We ran PBE on MgZn2O3 (P-3m1) (under +3% of biaxial strain in the (0001) plane ({111} on the underlying cubic axes)) and found that its computed maximum gap around the Fermi energy is 1.778 eV and its computed energy gap between occupied and unoccupied states is 1.778 eV. Experimentally, MgZn2O3 (alloy, P63mc) has a band gap of 3.99 eV (film, optical transmission).

We ran PBEsol on AlTiN₂ (P3m1) and found that its formation energy is -1.4 eV per atom.

We ran HSE06 on a neutral Te-site vacancy (V_{Te}) in a sheet of MoTe₂ (36-atom cell) (remark: doubtful) and found that its ionization potential (IP) is 5.2 eV.

We ran PBE+D3 on MgCdO2 (P4/mmm) and found that its Debye temperature derived from elastic moduli is 491.1 K.

We ran PBE on Ga-site Cd (Cd_{Ga}) (site 3 of 3) in ordered Ga₀.₇₅Al₀.₂₅As₀.₅P₀.₅ (P1) (1 in 12) (remark: doubtful: it includes the strain energy of another functional's geometry) and found that its substitutional energy is 1.4 eV.

We ran rev-vdW-DF2 on a neutral Se-on-Ge antisite in rhombohedral GeSe (R3m) (32-atom cell, Se-rich) (remark: doubtful: it includes the strain energy of another functional's geometry) and found that its defect formation energy is 0.9 eV.

When ThAsTe (P4/nmm) is calculated with r2SCAN, the volume is 28 Å³ per atom.

We ran r2SCAN on the (110) surface of TaCo2Al (P4/mmm) (5.9 Å film) and found that its workfunction is 4.5 eV.

We ran PBEsol on galena (PbS) (Fm-3m) and found that its bulk modulus K is 61 GPa. In the lab, it shows a bulk modulus of 52.88 GPa (galena, 298 K).

When Al₂GaInSc₈N₁₂ (P1̄) is calculated with r2SCAN, the volume is 11 Å³ per atom.

When a neutral Mo-site vacancy (V_{Mo}) in alpha-MoCl₃ (C2/m) (32-atom cell, Cl-rich) is calculated with PBE (remark: doubtful: it includes the strain energy of another functional's geometry), the defect formation energy is -2.3 eV.

We ran LDA on Li2NbOsO6 (R-3) and found that its density of states within about 0.4 eV of the Fermi energy is 0.514 states/eV per atom and its max. atomic spin moment m_s is 0.010 Bohr magnetons.

We ran PBE0@PBE on an ordered LiTa₀.₅Nb₀.₅O₃(112̄0) slab (R3̄) (5.2 Å film) and found that its computed smallest valence-to-conduction band gap at the same k-point is 6.056 eV.

We ran PW91 on a B2 AlCo(110) slab (6.0 Å film) (remark: doubtful: it includes the strain energy of another functional's geometry) and found that its surface energy γ is 2.1 J m⁻².

We ran PBE on a chalcopyrite SnZnSb₂(110) slab (4.4 Å film) (remark: doubtful: it includes the strain energy of another functional's geometry) and found that its surface energy γ is 0.4 J m⁻².

We ran LDA on a neutral H interstitial (Hᵢ) in GaP (R3̄m) (28-atom cell) and found that its largest displacement of a host atom is 0.429 Å.

We ran r2SCAN on a zinc-blende AlP(110) slab (15.5 Å film) and found that its electron affinity (EA) is 4.5 eV.

When HfNbC2 (R-3m) is calculated with MS2, the density of states within about 0.4 eV of the Fermi energy is 0.297 states/eV per atom.

When a neutral Ti-site vacancy (V_{Ti}) (site 3 of 4) in TiSiC₂ (P3m1) (48-atom cell) is calculated with PBE (remark: doubtful: the moment doesn't fit the electron count, so bands are partly filled on this k-mesh), the net spin magnetic moment per cell is 1.36 Bohr magnetons and the max. atomic spin moment m_s is 0.217 Bohr magnetons.

When a (100) thin film of PtSi (about 11 Å thick) is calculated with PW91, the density of states within about 0.2 eV of the Fermi energy is 0.277 states/eV per atom.

When a neutral S-site vacancy (V_{S}) in lautite (CuAsS) (Pnma) (24-atom cell, from the pure elements) is calculated with revTPSS (remark: doubtful: it includes the strain energy of another functional's geometry), the defect formation energy is 1.8 eV.

When a ThCr2Si2-type Co₂SrP₂(101) slab (I4/mmm) (7.1 Å film) is calculated with LDA (remark: doubtful: it includes the strain energy of another functional's geometry), the surface energy γ is 1.4 J m⁻².

When GaNaTe₂ (I4̄2d) is calculated with PBEsol, the crystallographic density D_x is 4.380 g/cm3, the average nearest-neighbor distance is 2.736 Å, the unit-cell edge length a is 7.174 Å, the lattice parameter c is 10.25 Å and the average bond length from Na to its 4 closest atoms is 3.102 Å.

When a neutral S vacancy in KAuS (Cmcm) (24-atom cell, from the pure elements) is calculated with PBEsol, the defect formation energy is 2.3 eV.

When Ge-site Ga (Ga_{Ge}) in WGeSi (I4mm) (1 in 9) is calculated with r2SCAN, the unit-cell edge length a is 3.263 Å, the lattice parameter c is 8.018 Å, the average nearest-neighbor distance at the 10-coordinate dopant site is 2.675 Å and the relative change in mean atomic volume is 0.013 %.

When a rutile-type VF₂(001) slab (6.5 Å film) is calculated with PBEsol, the average nearest-neighbor distance is 1.993 Å, the film thickness measured between the outermost atomic centers is 4.755 Å and the shortest interatomic distance d_min is 1.982 Å.

When a neutral native Li interstitial (Liᵢ) in Li (Im3̄m) (54-atom cell, from the pure elements) is calculated with r2SCAN, the defect formation energy is 0.6 eV.

When SbGaSe₂Te (Cm) is calculated with LDA, the volume is 25 Å³ per atom.

We ran r2SCAN on PdCoSi₂ (P2₁) and found that its density of states at the Fermi level is 0.420 states/eV per atom.

When a Co(111) slab (Fm3̄m) (12.0 Å film) is calculated with LDA, the workfunction is 4.9 eV. In experiments on Co (fcc, Fm-3m), the work function is 5 eV.

When a SnSSe(110) slab (Imma) (10.6 Å film) is calculated with r2SCAN+D3(BJ), the electron affinity (EA) is 5.2 eV.

We ran EAM (force field) on Al₆Cu₂NiCo (P3m1) (remark: without LO-TO splitting) and found that its highest Γ-point phonon frequency is 318 cm-1.